HSE06 run on ordered In0.8Ga0.2P (Imm2, No. 44) finished: calculated energy gap = 1.55 eV; vs experimental value: In0.8Ga0.2P (alloy, F-43m): band gap = 1.54 eV (single crystal, 300 K, direct, absorption)
HISS+SOC run on Ru2GeSb (Pmc21, No. 26) finished: calculated energy gap = 0.00 eV
HSE06 run on GdYIr3Ga (R3m, No. 160), at 4 GPa finished: calculated energy gap = 0.00 eV
HSE06 run on Ba2SrCaCd (P4/mmm, No. 123) finished: calculated energy gap = 0.00 eV
WC run on AgPdP (F-43m, No. 216) finished: calculated energy gap = 0.00 eV
HSE06 run on PtCo4Pd (P2/m, No. 10), on the lattice of MnCo4Pd finished: calculated energy gap = 0.00 eV
HSE06 run on SnBi4Se7 (P-3m1, No. 164), on the lattice of SnBi4S7 finished: calculated energy gap = 0.36 eV
HSEsol run on zirconium disulphide (R-3m, No. 166), at 1 GPa finished: calculated energy gap = 1.30 eV; vs experimental value: ZrS2 (1T octahedral layered, P-3m1) at ambient pressure: band gap = 1.68 eV
r²SCAN run on MnNi5 (Cmmm, No. 65), +3.38% shear strain between [100] and [010] finished: calculated energy gap = 0.00 eV
PBEsol run on MgZnTe2 (R3m) finished: calculated energy gap = 1.31 eV
RS-DDH run on NaAlSe2 (C2, No. 5) finished: calculated energy gap = 4.97 eV
r2SCAN+D3(BJ)-ATM run on Sr2AlAsO6 (Fm-3m) finished: calculated energy gap = 2.29 eV
r²SCAN run on TiWSi (Pnma, No. 62) finished: calculated energy gap = 0.00 eV
PBEsol+D3 run on stannite Cu2HgSiTe4 (I-42m, No. 121) (remark: doubtful: the gap is so narrow that the bands may be crossed or inverted) finished: calculated energy gap = 0.03 eV
HSE06 run on YScGaN3 (P3m1, No. 156) finished: calculated energy gap = 1.82 eV
PBEsol+SOC run on Mg2Pd3Sn (P-3m1, No. 164) finished: calculated energy gap = 0.00 eV
HSE06 run on MoSi2-type Au2Al finished: calculated energy gap = 0.00 eV; vs experimental value: Au2Al (phase not stated): band gap = 0 eV (metallic, no gap)
HSE06 run on YTi2 (R-3m), on the lattice of YSc2 finished: calculated energy gap = 0.00 eV
GW (G0W0@r2SCAN) run on MgCd2SeTe2 (Cm, No. 8), at 4 GPa finished: calculated energy gap = 2.47 eV
evGW@r2SCAN run on ordered Hg0.25Mg0.75S0.5Se0.5 (Pmm2, No. 25) finished: calculated energy gap = 3.05 eV
HSE06 run on ordered In0.75Al0.25As0.5Sb0.5 (Cmm2, No. 35) finished: calculated energy gap = 0.53 eV
evGW@r2SCAN run on Ga2AlP2Sb (Cm), on the lattice of Ga2AlP2As finished: calculated energy gap = 1.54 eV
AM05 run on KBr2 (C2/m, No. 12), +4.5% biaxial strain in the (100) plane finished: calculated energy gap = 1.99 eV
HSE06 run on NiCu5 (P-6m2, No. 187) finished: calculated energy gap = 0.00 eV
PBEsol run on BaCaZnBi2 (Cmc21, No. 36), +1.5% biaxial strain in the (001) plane finished: calculated energy gap = 0.00 eV
HSE06 run on Al3AsSb2 (P3m1, No. 156), -1.6% biaxial strain in the (0001) plane finished: calculated energy gap = 1.19 eV
HISS run on Ag2NaNbSe4 (I-42m, No. 121), on the lattice of K2NaNbSe4 finished: calculated energy gap = 1.47 eV
DSH run on Ag3As11 (Cm), +1% biaxial strain in the (001) plane finished: calculated energy gap = 0.92 eV
HSE12s run on Ru2CuAl3 (Cmmm) finished: calculated energy gap = 0.00 eV
r2SCAN+rVV10 run on L12 TiPt3 (Pm-3m, No. 221) finished: calculated energy gap = 0.00 eV
DD-r2SCANH run on Cs3RbCl4 (Cmmm) finished: calculated energy gap = 8.37 eV
LDA run on HfSn3SSe7 (P3m1, No. 156), +1.2% biaxial strain in the (0001) plane finished: calculated energy gap = 0.20 eV